Calculated properties

Ga-Al compound GaAl2 in No. 139, at 2.5 GPa
functional: DFT (PBEsol)
remark: doubtful
c-axis lattice parameter: 11.70 Å

germanium carbide in No. 166, at 3 GPa
functional: PBE+D3(BJ)
remark: doubtful
c-axis lattice parameter: 19.10 Å

gallia in No. 164
functional: DFT (PBE)
remark: doubtful
c-axis lattice parameter: 7.382 Å

barium copper oxide (BaCu2O2) in No. 141
functional: r2SCAN meta-GGA
remark: doubtful
c-axis lattice parameter: 10.06 Å
smallest first-neighbour distance of barium: 2.626 Å
measured: a = 5.722, c = 10.064 Å (diffraction)

L10 AuCu in P4/mmm
functional: DFT (PBEsol)
remark: doubtful
c-axis lattice parameter: 3.604 Å
measured: a = 2.8, c = 3.67 Å (diffraction)

LiZnNbO4 in P4122, +1% biaxial strain in the (100) plane
functional: DFT (PBEsol)
c-axis lattice parameter: 8.431 Å
ρ: 4.901 g cm⁻³
nearest-neighbor distance averaged over all atoms: 1.935 Å
smallest first-neighbour distance of zinc: 1.959 Å
longest Zn–X distance (X = first-shell neighbor): 1.980 Å
perpendicular strain ε⊥ along the (100) normal: -0.779 %
measured: unstrained LiZnNbO4 (spinel-type, tetragonal, P4122): a = 6.079, c = 8.401 Å (powder)

LiOH in P4/nmm, +1.5% uniaxial strain along [100]
functional: PBE+D3(BJ)
c-axis lattice parameter: 4.034 Å
ρ: 1.583 g cm⁻³
nearest-neighbor distance averaged over all atoms: 1.294 Å
mean ε_trans: -0.462 %
measured: unstrained LiOH (tetragonal, P4/nmm): a = 3.557, c = 4.349 Å, density 1.46 g/cm³ (298 K)

magnesium thallium indium hydride (Mg2TlInH6) in No. 123, +2.4% (100) biaxial strain
functional: DFT (PBE)
c-axis lattice parameter: 16.48 Å
ρ: 4.643 g cm⁻³
nearest-neighbor distance averaged over all atoms: 2.181 Å
smallest first-neighbour distance of indium: 2.832 Å
longest In–X distance (X = first-shell neighbor): 2.893 Å
perpendicular strain ε⊥ along the (100) normal: -1.744 %

sodium tetrafluoroscandate in No. 174, -1% (11-20) biaxial strain
functional: r2SCAN meta-GGA
c-axis lattice parameter: 6.422 Å
ρ: 3.829 g cm⁻³
nearest-neighbor distance averaged over all atoms: 2.163 Å
smallest first-neighbour distance of fluorine: 2.110 Å
longest F–X distance (X = first-shell neighbor): 2.691 Å
perpendicular strain ε⊥ along the (11-20) normal: 0.971 %

rhodium boride (Rh5B4) in No. 194, +1.2% (10-10) biaxial strain
functional: DFT (PBEsol)
c-axis lattice parameter: 20.33 Å
ρ: 9.601 g cm⁻³
nearest-neighbor distance averaged over all atoms: 2.105 Å
smallest first-neighbour distance of rhodium: 2.056 Å
longest Rh–X distance (X = first-shell neighbor): 2.298 Å
perpendicular strain ε⊥ along the (10-10) normal: -1.384 %
measured: unstrained Rh5B4 (P63/mmc): a = 3.306, c = 20.394 Å (diffraction); unstrained Rh5B4 (hexagonal, P63/mmc): density 9.6 g/cm³ (theoretical density)

rutile titania in No. 136, +3% (100) biaxial strain
functional: DFT (PBE)
c-axis lattice parameter: 3.053 Å
ρ: 4.055 g cm⁻³
nearest-neighbor distance averaged over all atoms: 1.987 Å
smallest first-neighbour distance of oxygen: 1.987 Å
longest O–X distance (X = first-shell neighbor): 2.008 Å
perpendicular strain ε⊥ along the (100) normal: -3.511 %
measured: unstrained TiO2 (rutile, P42/mnm): a = 4.58, c = 2.95 Å, density 4.26 g/cm³ (specific gravity)

PdNiGeSi in P4mm, +1.6% biaxial strain in the (100) plane
functional: DFT (PBEsol)
c-axis lattice parameter: 5.009 Å
ρ: 8.190 g cm⁻³
nearest-neighbor distance averaged over all atoms: 2.386 Å
smallest first-neighbour distance of germanium: 2.377 Å
longest Ge–X distance (X = first-shell neighbor): 2.814 Å
perpendicular strain ε⊥ along the (100) normal: -2.863 %

Fe-Ni compound Fe2Ni in No. 164, +1.5% (10-10) biaxial strain
functional: DFT (PBEsol)
c-axis lattice parameter: 2.454 Å
ρ: 8.464 g cm⁻³
nearest-neighbor distance averaged over all atoms: 2.407 Å
smallest first-neighbour distance of nickel: 2.428 Å
longest Ni–X distance (X = first-shell neighbor): 2.454 Å
perpendicular strain ε⊥ along the (10-10) normal: -1.255 %

lutetium orthoniobate in No. 115
functional: DFT (PBEsol)
remark: doubtful
c-axis lattice parameter: 5.236 Å
average Lu-site bond length (4 nearest neighbors): 2.116 Å

NbSiC2 in P63mc
functional: DFT (PBEsol)
remark: doubtful
c-axis lattice parameter: 11.05 Å

ordered CuIn0.25Ga0.75O2 in No. 164, +2% (10-10) biaxial strain
functional: DFT (PBEsol)
c-axis lattice parameter: 23.47 Å
ρ: 6.179 g cm⁻³
nearest-neighbor distance averaged over all atoms: 1.911 Å
smallest first-neighbour distance of oxygen: 1.866 Å
longest O–X distance (X = first-shell neighbor): 2.050 Å
perpendicular strain ε⊥ along the (10-10) normal: -1.751 %